With PBE, we obtain for cubic Laves phase Cr2Ta an atomic volume of 13.9 A^3/atom. In experiments on Cr2Ta (P63/mmc), the volume is 14.11 Å³/atom (diffraction).
Calculations on ThCsBrCl3F (#62) with r²SCAN+rVV10 yield an atomic volume of 36.3 A^3/atom.